First-principles data

formula  space group  case  theory  remark  result  experimental value
yttrium indium gallium nitride YInGaN3  -  (100) thin film, thickness t ≈ 11 Å (ordered-cell indices)  r2SCAN meta-GGA  -  electron affinity (EA) 4.30 eV  -
Hf4S3Se4Te  P3m1  Hf-site Zr (site 2 of 4), substitution level 1/12  SCAN+rVV10  -  substitution energy E_sub -0.12 eV  -
Pt2GeSi  Pmc21  neutral Si vacancy (site 1 of 2), 32 atoms per supercell  r2SCAN meta-GGA  -  mean outward displacement of first-shell atoms from the defect site 0.032 angstrom; maximum atomic displacement in the host lattice 0.140 angstrom  -
intermetallic WRu2Zn  P4/mmm  -  r2SCAN meta-GGA  -  calculated band gap 0.00 eV  -
palladium silicide Pd2Si  P31m  Si-site Na (site 2 of 2), substitution level 1/9  DFT (PBEsol)  -  density of states N(E) averaged over approximately EF ± 0.4 eV 0.300 states/eV per atom  -
intermetallic Sc3HfZr2Ir6  Cmmm  -  HSE06 hybrid DFT  -  mean atomic volume 17.1 Å³ per atom  -
AlB2-type HfB2  -  B-site Br, substitution level 1/16  HSE06 hybrid DFT  -  substitution energy E_sub 10.34 eV  -
intermetallic Mn5Al  Cmmm  -  DFT (PBEsol)  -  lattice parameter a 3.881 angstrom; unit cell dimension b 8.799 angstrom; c 3.885 angstrom  -
Cu3Ga3S4O2  P-1  -  DFT (PBEsol)  doubtful  average electron effective mass 0.31 m0  -
titanium rhodium phosphide TiRhP  P-62m  (10-10) surface, 21.5 Å slab  DFT (PBEsol)  -  density of states N(E) averaged over approximately EF ± 0.2 eV 0.780 states/eV per atom  -
delta-HfN  -  Hf-site Pt, substitution level 1/16  MS-PBEl  doubtful: it includes the strain energy of another functional's geometry  substitution energy E_sub 5.15 eV  -
CoRh2Se2S2  Imma  -  SevenNet-0 (machine-learned potential)  -  elastic-constant Debye temperature TD 235.3 K  -
NiSe  R-3m  sheet, 1 layer  r2SCAN+D3(BJ)  -  formation energy -0.19 eV atom⁻¹  -
ScAsSe  Pnma  -  DFT (PBEsol)  -  Voigt–Reuss–Hill shear modulus 59.26 GPa; VRH Young's modulus 145.9 GPa; VRH Poisson's ratio 0.231; longitudinal sound velocity vl (polycrystalline) 5.414 km s⁻¹; transverse elastic wave velocity in the polycrystal 3.202 km s⁻¹; elastic-constant Debye temperature TD 395.5 K  -
niobium oxide Nb2O3  C2/c  (001) surface, 9.2 Å slab  DFT (PBEsol)  -  density of states N(E) averaged over approximately EF ± 0.2 eV 0.579 states/eV per atom  -
L12 MnPd3(111)  -  11.1 Å slab  r2SCAN meta-GGA  -  work function φ 4.72 eV  -
trirutile WV2O6  -  O-site N (site 2 of 2), with 8.33% nitrogen  DFT (PBEsol)  -  density of states N(E) averaged over approximately EF ± 0.4 eV 0.517 states/eV per atom; spin polarization P close to the Fermi level 57.29 %; M_tot per cell 6.818 μB; highest spin moment of any atom 1.260 μB  -
K2O6ICl  Pm  -  MACE-MPA-0 (machine-learned potential)  -  elastic-constant Debye temperature TD 207.1 K  -
Ti4C3N  Pm-3m  neutral C-on-N antisite, 32 atoms per supercell  r2SCAN meta-GGA  -  density of states N(E) averaged over approximately EF ± 0.4 eV 0.211 states/eV per atom  -
Nb2Te3Se3  Pm  -  r2SCAN+rVV10  -  density of states N(E) averaged over approximately EF ± 0.4 eV 0.419 states/eV per atom  -
In2AlP3  Cmc21  (110) surface, 11.9 Å film  MACE-MPA-0 (machine-learned potential)  -  surface energy σ 0.58 J/m²  -
zirconium tantalum antimonide Zr5TaSb2  C2/c  neutral Sb-on-Ta antisite, 32 atoms per supercell  HLE17  -  density of states N(E) averaged over approximately EF ± 0.4 eV 0.953 states/eV per atom  -
intermetallic MnFe(11-20)  P-6m2  7.3 Å slab  DFT (PBEsol)  doubtful  mean nearest-neighbour distance 2.368 angstrom; film thickness measured between the outermost atomic centers 6.248 angstrom; minimum atomic pair distance r_min 2.340 angstrom  -
intermetallic Hf2FeCu  P4/mmm  -  PET-OMat-S (machine-learned potential)  -  lowest ω_opt(Γ) (< 0 if imaginary) 77.23 cm⁻¹  -
L12 ScIr3  Pm-3m  -  SG4  -  density of states N(E) averaged over approximately EF ± 0.4 eV 0.939 states/eV per atom  -
TaPd5Al4  P4/mmm  (110) surface, 8.4 Å film  PET-OMat-S (machine-learned potential)  -  surface energy σ 1.31 J/m²  -
sodium manganese oxide NaMn3O6  C2/m  (010) surface, 4.2 Å slab  HSE06 hybrid DFT  -  electron affinity (EA) 5.34 eV  -
BeP2  C2/c  Ir substituting for P (site 1 of 5), 1 in 16  evGW0@r2SCAN  -  calculated widest band gap in the vicinity of the Fermi level 1.309 eV; calculated E_LUMO − E_HOMO 1.309 eV  -
cobalt aluminum silicide Co2Al3Si  Fd-3m  neutral Al-on-Si antisite, 24 atoms per supercell  DFT (PBEsol)  -  density of states N(E) averaged over approximately EF ± 0.4 eV 0.291 states/eV per atom  -
NaLiTiF6  P312  -  HSEsol  doubtful: it includes the strain energy of another functional's geometry  formation energy referenced to the P-31m phases of Li2TiF6 and Na2TiF6 16.41 meV atom⁻¹  -
CsHIF7  P-1  -  r2SCAN meta-GGA  -  mean atomic volume 16.6 Å³ per atom  volume 16.32 Å³/atom (120 K, diffraction)
KLiHgF6  P312  -  DFT (PBEsol)  -  mean atomic volume 16.2 Å³ per atom  -